Computed values

Ir1 S1 Sb1 (100) (Pmn2_1) (thickness t = 3.8 Å) was studied in PET-OMAD-S (machine-learned potential), where its surface energy equals 0.99 J/m².

The (111) face of cuprite (Cu2O) (thickness t = 12.2 Å) was studied in PBE0+D3(BJ), where its ionization potential equals 5.75 eV. Measurements on the (111) surface of Cu2O (Pn-3m) find an ionisation energy of 5.78 eV ((111) face, 90 K, 6 eV laser photoemission).

A 2D sheet of Bi1 Br2 O2 Sb1 was studied in DFT (PBEsol), where its highest Γ-point phonon frequency of the simulation cell equals 527.6 1/cm.

A neutral O self-interstitial in manganosite (MnO) (supercell of 32 atoms) was studied in DFT (PBE) (remark: not the ground state), where its electronic density of states near the Fermi level (within about 0.4 eV) equals 0.558 states/eV per atom, its spin polarization ratio near the Fermi energy equals 31.88 %, its net spin magnetisation per cell equals 71.76 μ_B and its maximum local spin moment equals 4.324 μ_B.

Within DFT (PBE), Ba2 O6 Sn1 Zr1 (P4/mmm) is found to have a lattice parameter along the a axis of 4.224 angstrom, a c of 8.377 angstrom, a ρ of 6.452 g/cc, an avg. NN distance r_NN of 2.270 angstrom and an average bond length from Sn to its 6 closest atoms of 2.100 angstrom.

Al1 As2 Ga2 P1 (010) (Imm2) (thickness t = 17.8 Å) was studied in PBEsol+D3, where its surface energy equals 0.85 J/m².

A neutral F vacancy (next to 4 Ba) in tetragonal BaSnF4 (24-atom simulation cell, with respect to the elemental phases) was studied in rev-vdW-DF2, where its E_f equals 5.91 eV.

Within PBE+D3(BJ), a 2D sheet of Al2 S1 Se1 (R3m) (3-layer slab) is found to have a cleavage energy E_cl of 0.30 J/m².

Within DFT (PBE), the (100) surface of Pt2Si (I4/mmm) (5.9 Å film) (remark: doubtful) is found to have an electronic density of states near the Fermi level (within about 0.2 eV) of 0.380 states/eV per atom.

Within DFT (r2SCAN), Mg1 O1 (001) (Fm-3m) (thickness t = 8.4 Å) is found to have an electron affinity (EA) of 1.20 eV. In experiments on Mg1 O1 (Fm-3m), the electron affinity is 0.85 eV.

Within PBE+D3(BJ), a 2D sheet of Ge1 I3 Na1 (P2_1/m) (2-layer slab) is found to have a cleavage energy E_cl of 0.32 J/m².

Within DFT (LDA), HfPtS4 (C2/m) is found to have a V/N of 19.4 Å³/atom.

Within DFT (LDA), the (100) surface of C54 TiSi2 (Fddd) (7.2 Å film) (remark: doubtful: it includes the strain energy of another functional's geometry) is found to have a surface energy of 2.39 J/m².

Al2 Nb1 Ni1 (100) (I-4m2) (thickness t = 9.4 Å) was studied in DFT (PBE), where its electronic density of states near the Fermi level (within about 0.2 eV) equals 0.801 states/eV per atom.

A thin (111)-oriented layer of Ag3 Zn1 (roughly 9 angstroms thick) was studied in DFT (LDA) (remark: doubtful), where its electronic density of states near the Fermi level (within about 0.2 eV) equals 0.341 states/eV per atom.

Within DFT (PBE), C1 Hf2 N2 Zr1 (C2) is found to have a V/N of 12.2 Å³/atom.

Nb1 Pt2 (010) (Immm) (thickness t = 4.0 Å) was studied in DFT (PBE), where its avg. NN distance r_NN equals 2.656 angstrom, its separation of the film's two opposite outermost atomic planes equals 2.801 angstrom and its shortest interatomic distance d_min equals 2.656 angstrom.

Within DFT (r2SCAN), a neutral Si vacancy (site 1 of 4) in Ca3 La1 Si8 (P-4m2) (supercell of 24 atoms) is found to have an average nearest-neighbor outward relaxation at the defect site of -0.071 angstrom and a max. displacement of host atoms of 0.110 angstrom.

Within SCAN, a sheet of BiSbTe3 (R3m) (2 layers) is found to have an electron effective mass of 0.09 m₀.

Within r²SCAN+D4, Cd1 O2 Zn1 (P3m1) is found to have an elastic stiffness c44 of 16.64 GPa, a Poisson's ratio (Voigt–Reuss–Hill average) of 0.409, a longitudinal wave velocity of the polycrystalline aggregate of 4.939 km/s, a polycrystalline transverse sound velocity of 1.936 km/s and a Debye temperature from elastic wave velocities of 272.5 K.

monoclinic Li2CO3 (001) (thickness t = 5.6 Å) was studied in DFT (PBE), where its ionization potential equals 5.99 eV.

Within DFT (r2SCAN), a 2D sheet of Cl6 Mg2 Zn1 is found to have an ionization potential of 8.30 eV.

Within HSE03, a neutral Ge vacancy (site 1 of 5) in SnGe5N8 (Pm) (28-atom cell) is found to have a calculated HOMO-LUMO gap of 0.673 eV, a net spin magnetisation per cell of 4 μ_B and a maximum local spin moment of 0.675 μ_B.

P substituting for As in chalcopyrite MgSiAs2 (I-42d) (1 in 16) was studied in vdW-DF2, where its calculated maximum gap around the Fermi energy equals 1.592 eV and its calculated HOMO-LUMO gap equals 1.592 eV. Measurements on undoped MgSiAs2 (I-42d) find an optical gap of 1.83 eV (at an unstated temperature).